Calculated properties

crystal  space group  system  method  remark  result  expt.
BaIn2Se2Te2  #5  -  rev-vdW-DF2  doubtful: it includes the strain energy of another functional's geometry  BaIn2Te4–BaIn2Se4 mixing energy (I422 endmembers as reference) 12.41 meV atom⁻¹  -
Au3KNa2PSb  #160  -  DFT (r2SCAN)  without LO-TO splitting  highest optical phonon frequency at Γ 329 cm-1  -
PNbO4  I41/a  -  r2SCAN+rVV10  -  volume 10 Å^3/atom  -
RbK2AgO2  I4/mmm  -  DFT (r2SCAN)  -  E_f -1.1 eV atom⁻¹  -
ZnAlPS  R3m  -  DFT (PBEsol)  -  c13 45.62 GPa; c33 155.6 GPa; c44 35.65 GPa; ν_VRH 0.287; polycrystalline longitudinal sound velocity 6.448 km/s; speed of sound (shear waves, polycrystal) 3.527 km/s  -
As2In3P  #119  -  DFT (r2SCAN)  -  volume 28 Å^3/atom  -
BeMg2S3  #9  -  DFT (PBEsol)  -  volume 19 Å^3/atom  -
tetradymite-type Sb2SeTe2  -  -  r2SCAN+rVV10  without LO-TO splitting  highest optical phonon frequency at Γ 184 cm-1  highest zone-centre phonon 168 cm⁻¹ (rhombohedral tetradymite-type, 300 K, polarised micro-Raman)
CuNiZr4  #97  -  r2SCAN+rVV10  -  electronic density of states near the Fermi level (within about 0.2 eV) 0.995 states/eV per atom  -
CuSnSr  #194  -  DFT (r2SCAN)  -  electronic density of states near the Fermi level (within about 0.2 eV) 0.805 states/eV per atom; direction-averaged ωp 4.567 eV; intraband plasma energy for polarisation parallel to the basal plane 5.524 eV; free-carrier plasma energy in the c direction 1.246 eV; (ρλ)_avg over directions 15.12 10⁻¹⁶ Ω m²; basal-plane ρλ 10.87 10⁻¹⁶ Ω m²  -
3R-MoS2  R3m  -0.8% biaxial strain in the (0001) plane  DFT (LDA)  -  computed minimum direct band gap 1.811 eV  -
C3Ge2Si2Sn3  #8  -  DFT (r2SCAN)  -  electronic density of states near the Fermi level (within about 0.4 eV) 0.173 states/eV per atom; frequency of the highest optical mode at Γ in the computed cell 739.6 cm-1  -
Al2CFe2La2  #12  +1.6% biaxial strain in the (001) plane  DFT (r2SCAN)  -  electronic density of states near the Fermi level (within about 0.2 eV) 0.633 states/eV per atom; E(ε) − E(0) 4.514 meV atom⁻¹; average in-plane normal stress (+ tensile, − compressive) 2.271 GPa  -
hafnon (HfO4Si)  -  -  hybrid DFT (HSE06)  -  computed band-gap energy 6.8 eV  HfO4Si (amorphous): band gap 6.0 eV
CdMgTe5Zn3  #160  -  DFT (r2SCAN)  -  D_calc 5.223 g/cm³; average nearest-neighbor distance 2.692 Å; unit-cell edge length a 4.423 Å; c 54.65 Å; average of the 4 shortest interatomic distances from the Te site 2.719 Å  -
AsNO  Cc  on the lattice of PNO  hybrid DFT (HSE06)  -  computed band-gap energy 4.5 eV  -
ordered Sb2S2.5Te0.5  #12  -  PET-OMAD-S (machine-learned potential)  -  compression modulus 22 GPa  -
YBi3S4Se2  Pm  -  rVV10  -  compression modulus 36 GPa  -
BiFS  #186  -  DFT (r2SCAN)  -  total (electronic + ionic) dielectric constant 34  -
AsGa2In2P2Sb  #6  at 0.5 GPa  hybrid DFT (HSE06)  -  longest Ga–X distance (X = first-shell neighbor) 2.597 Å; volume strain εV -0.751 %  -
AlInGa4P2Sb4  Cm  -  hybrid DFT (HSE06)  -  computed band-gap energy 0.0 eV  -
AgBaCdPd  #160  -  DFT (PBEsol)  -  electronic density of states near the Fermi level (within about 0.2 eV) 0.456 states/eV per atom; mean carrier speed at the Fermi energy 5.909 10⁵ m/s; arithmetic mean of the Voigt and Reuss shear moduli 19.96 GPa; E_VRH 52.36 GPa; c11 96.45 GPa; c12 48.80 GPa  -
Al2As2Ga2PSb  #42  -  DFT (LDA)  -  computed band-gap energy 0.8 eV  -
AsCsZn  #187  -  DFT (PBEsol)  -  effective mass of electrons 0.05 m_0  -